Within DFT (PBEsol), a neutral Ga vacancy (3-fold site) in Ca3Mg2Ga4 (space group C2/m) (27-atom cell) is found to have a mean outward shift of the defect site's first shell of neighbours of -0.146 Å and a largest shift of a host atom of 0.654 Å. Within HISS, Au3Ag8 intermetallic (space group C2/m) is found to have a density of states within about 0.4 eV of the Fermi level of 0.215 states/eV per atom. Within DFT (PBEsol), Ti6CoS2 (space group P-62m) is found to have a bulk modulus of 163 GPa. Within r2SCAN meta-GGA, a (0 0 1)-oriented surface of barium tin sulfide BaSnS3 (space group Pnma) (21.8 Å film) is found to have an ionization potential of 5.0 eV. Within LDA+U, copper metasilicate (space group Pmma) (remark: not the ground state; doubtful) is found to have a computed widest gap near the Fermi level of 1.322 eV. Experiment gives CuSiO3 (dehydrated dioptase, R-3) a band gap of 3.52 eV (powder, 300 K, UV-VIS reflectance). Within r2SCAN meta-GGA, phosphorus incorporated on the selenium sublattice in Y2TeSe (space group P63/mmc) (1 in 8) is found to have a lattice constant a of 4.142 Å, a lattice constant c of 14.22 Å, a mean distance from the doped site to its 6 nearest neighbours of 2.740 Å and a change in volume per atom of -0.229 %. Within HSE06 hybrid DFT, TiTa5 (space group P21/m) (remark: doubtful: it includes the strain energy of another functional's geometry) is found to have an energy of formation of 0.0 eV per atom. Oxygen incorporated on the nitrogen sublattice (site 2 of 5) in Hf3Ti4C2N5 (space group R3m) (20% O) was studied in r2SCAN meta-GGA, where its lattice constant a equals 3.128 Å, its lattice constant c equals 53.14 Å, its mean distance from the doped site to its 6 nearest neighbours equals 2.244 Å and its change in volume per atom equals 0.589 %. Within HSE06 hybrid DFT, a neutral native chromium interstitial in cesium manganese chromium fluoride CsMnCrF6 (space group P312) (27-atom cell) is found to have a computed widest gap near the Fermi level of 3.119 eV, a computed gap between filled and empty levels of 3.119 eV, a net spin moment of the cell of 30 μB and a largest spin moment on one atom of 4.639 μB. Within r2SCAN meta-GGA, nitrogen incorporated on the selenium sublattice in lanthanum gallium selenide La5GaSe4 (space group I4/m) (1 in 12) is found to have a density of states within about 0.4 eV of the Fermi level of 0.414 states/eV per atom. Tin incorporated on the zinc sublattice (6-fold site) in zinc orthotitanate (space group P4322) (1 in 8) was studied in DFT-LDA (remark: doubtful: it includes the strain energy of another functional's geometry), where its substitution energy equals 2.0 eV. Within DFT (PBEsol), a silver selenide(1 0 0) slab (space group Pnma) (10.5 Å film) is found to have a mean distance to the nearest neighbour of 2.581 Å, a distance between the film's outermost nuclei of 9.154 Å and a shortest distance between two atoms of 2.528 Å. InSbSe (space group Cm) was studied in rev-vdW-DF2, where its volume equals 34 Å³ per atom. Within vdW-DF-cx, a neutral Zn vacancy in ZrMoZn4 (space group F-43m) (24-atom cell) is found to have a density of states within about 0.4 eV of the Fermi level of 0.715 states/eV per atom. Within HISS, a neutral Y vacancy (next to 4 Mg and 8 Y) in CaMgY2 (space group P4mm) (32-atom cell) is found to have a density of states within about 0.4 eV of the Fermi level of 1.045 states/eV per atom. Within DD-r²SCANH, the strontium tantalum oxide SrTa4O11 (space group P6322) is found to have a computed widest gap near the Fermi level of 5.806 eV and a computed gap between filled and empty levels of 5.806 eV. Within HSE06+D3(BJ), an ultrathin sheet of W2Mo3S2Se8 (space group Cm) (1 layer) is found to have an electron affinity of 3.8 eV. Within DFT (PBEsol), Nb2TeS2 (space group Cm) is found to have a density of 6.164 g/cm³, a mean distance to the nearest neighbour of 2.515 Å, a lattice constant a of 14.45 Å, a lattice constant b of 3.283 Å, a lattice constant c of 9.944 Å and a β of the conventional cell of 120.4 °. Within PET-OMat-S (machine-learned potential), the yttrium gallium selenide YGaSe2 (space group R-3m) is found to have an elastic constant C44 of 27.00 GPa, a Poisson's ratio (Hill average) of 0.236, a longitudinal speed of sound in a polycrystal of 3.783 km/s, a transverse speed of sound in a polycrystal of 2.224 km/s and an elastic Debye temperature of 245.0 K. Within HSE06 hybrid DFT, erbium incorporated on the gadolinium sublattice (site 2 of 2) in bixbyite gadolinium oxide (1 in 16) (remark: doubtful) is found to have a computed widest gap near the Fermi level of 5.109 eV. In experiments on undoped Gd2O3 (Ia-3), the band gap is 5.3 eV (approximate). Within HSE06 hybrid DFT, arsenic incorporated on the oxygen sublattice (next to 5 Li and 1 Nb) in lithium orthoniobate (space group I-43m) (1 in 16) is found to have a mean distance from the doped site to its 6 nearest neighbours of 2.511 Å and a change in volume per atom of 12.47 %. Within DFT-LDA, Ba substituting for Y in tetragonal YC2 (space group I4/mmm) (1 in 8) (remark: doubtful: it includes the strain energy of another functional's geometry) is found to have a substitution energy of 2.6 eV. Within PBEsol+DMFT, a neutral native magnesium interstitial in Mg2Ni3In3 intermetallic (space group P63/mcm) (32-atom cell) is found to have a largest lasting moment of a d shell in the paramagnet of 0.035 μB and a largest instantaneous moment of a d shell of 0.911 μB. Within r2SCAN meta-GGA, the tantalum silicide Ta5Si (space group Cmmm) is found to have a volume of 17 Å³ per atom.